BEEF-vdW run on Ag2Ga2SSe3 [#160] finished: cell volume per atom = 24.9 A^3/atom
r2SCAN meta-GGA run on gamma-MoC [#187], (0001) in-plane biaxial strain of +2% finished: cell volume per atom = 10.7 A^3/atom
r²SCAN+rVV10 run on zincblende BP [#216], uniaxial [001] strain of -1.6% finished: cell volume per atom = 11.5 A^3/atom [lab value: unstrained BP (F-43m): volume = 11.68 Å³/atom (diffraction)]
SevenNet-0 (machine-learned potential) run on Mn3Sn [#221] (remark: not the ground state) finished: cell volume per atom = 14.7 A^3/atom [lab value: Mn3Sn (P63/mmc): volume = 15.77 Å³/atom (diffraction)]
vdW-DF2 run on SnMgSe2 [#186] finished: cell volume per atom = 31.5 A^3/atom
PET-OMAD-S (machine-learned potential) run on Zr2S [#194] finished: cell volume per atom = 19.7 A^3/atom
PET-OMAD-S (machine-learned potential) run on 2H-CuGaO2 [#194] finished: cell volume per atom = 10.9 A^3/atom [lab value: CuGaO2 (R-3m): volume = 11.32 Å³/atom (diffraction)]
rigid-ion Morse (force field) run on ecandrewsite (ZnTiO3), (0001) in-plane biaxial strain of +2.4% finished: cell volume per atom = 10.7 A^3/atom
PET-OMAD-S (machine-learned potential) run on AlBP2 [#160], 4.5 GPa finished: cell volume per atom = 15.1 A^3/atom
PET-OMat-S (machine-learned potential) run on InSb-IV [Cmcm] finished: cell volume per atom = 29.4 A^3/atom [lab value: InSb (F-43m): volume = 33.85 Å³/atom (diffraction)]
r2SCAN meta-GGA run on Cu2B2STe3 [#5] finished: cell volume per atom = 19.5 A^3/atom
MACE-MPA-0 (machine-learned potential) run on CoPt5 [P4/mmm] finished: cell volume per atom = 15.0 A^3/atom